Simulation summary

Compound	Symmetry	Case	expt.	Functional	Remark	Result
alpha-Zn3P2	P42/nmc	-	a = 8.09, c = 11.45 Å (tetragonal)	HSE06+D3	-	lattice constant a 7.966 Å; cell parameter along the c axis 11.218 Å
Cs2ZnGe3Se8	P2_12_12_1, orthorhombic	-	-	optB86b-vdW	-	heat of formation -0.7 eV/atom
cubic diamond (carbon)	-	-	band gap = 5.45 eV (diamond)	vdW-DF2	-	calculated energy band gap 4.6 eV
B2 ScCu	Pm-3m	-	volume = 17.26 Å³/atom (diffraction)	B3LYP	-	volume per atom 18 Å^3/atom
epsilon-iron monosilicide	P2_13, cubic	-	bulk modulus = 176 GPa (B20, single crystal, single-crystal X-ray diffraction)	r2SCAN	-	incompressibility 200 GPa
3R-silver gallium oxide	-	-	-	HSE06+D3	-	heat of formation -1.3 eV/atom
B2 NiAl	Pm-3m	-	formation enthalpy = -118 kJ/mol (β′, 298 K)	revTPSS	-	heat of formation -0.6 eV/atom
Sn4As3	R-3m, rhombohedral	-	-	OFR2	the same as without the splitting, since it is a metal in OFR2	top Γ-point phonon frequency ν_max with the long-range dipole-dipole (LO-TO) correction 170 cm^-1
iron phosphorus trisulfide	C2/m, monoclinic	at the r2SCAN+rVV10 geometry	-	CAM-B3LYP	-	calculated energy band gap 5.6 eV
CeRh3	Pm-3m, cubic	-	-	r²SCAN-L	-	heat of formation -0.6 eV/atom
tetragonal thallium monoselenide	-	at the r2SCAN+rVV10 geometry	smallest direct gap = 0.99 eV (in the basal plane, polarised optical measurement)	mBJ	-	calculated direct band gap 1.02 eV
pyrochlore KOs2O6	-	-	volume = 14.25 Å³/atom (diffraction)	revPBE	-	volume per atom 15 Å^3/atom
copper aluminum ditelluride	I-42d, tetragonal	-	-	SCAN	-	heat of formation -0.4 eV/atom
calcite-type cadmium carbonate	-	-	bulk modulus = 98 GPa (powder, 295 K, X-ray P-V data to 7.3 GPa)	revTPSS, Reuss's bound, as under hydrostatic pressure	-	incompressibility 90 GPa
bromellite (beryllium oxide)	-	-	band gap = 10.6 eV (wurtzite)	RPBE	-	calculated energy band gap 7.3 eV
cubic perovskite KMnF3	Pm-3m	-	ordered moment = 5 μB (perovskite, for Mn)	MS2	-	Mn spin magnetic moment ms 4.16 μ_B
green phase Gd211	-	-	a = 12.321, b = 5.724, c = 7.226 Å (diffraction, on the paper's own axes)	r²SCAN+D3	-	lattice constant a 12.240 Å; lattice parameter b 5.703 Å; cell parameter along the c axis 7.197 Å
Cs2AgF4	Cmce	-	-	r2SCAN	-	heat of formation -2.3 eV/atom
cubic FeV2O4	-	-	ordered moment = 0.85 μB (spinel, for V)	r2SCAN	-	Fe spin magnetic moment ms 3.52 μ_B; V spin magnetic moment ms 1.63 μ_B
CaTiSiO5	C2/c	-	-	rVV10	-	isotropic shear modulus 68.8 GPa; E_iso 175 GPa; isotropic Poisson's ratio 0.271; second-order elastic constant C11 194 GPa; second-order elastic constant C12 75.5 GPa; second-order elastic constant C13 62.6 GPa
delta-cesium lead iodide	-	-	a = 8.864, b = 12.484, c = 8.578 Å (295 K, diffraction, on the paper's own axes)	r2SCAN	-	lattice constant a 10.669 Å; lattice parameter b 4.847 Å; cell parameter along the c axis 18.017 Å
stibnite antimony trisulfide	Pnma, orthorhombic	-	-	PBE	-	second-order elastic constant C33 33.3 GPa; second-order elastic constant C44 22.3 GPa; second-order elastic constant C66 1.1 GPa
manganese(II) bromide	P-3m1, trigonal	-	formation enthalpy = -379 kJ/mol (trigonal, 298 K)	BLYP	it relaxed far from the starting structure	heat of formation -0.9 eV/atom
H4B2O4	P21/c	-	-	r2SCAN	-	lattice constant a 7.385 Å; cell parameter along the c axis 7.059 Å; unit-cell angle β 116.22 °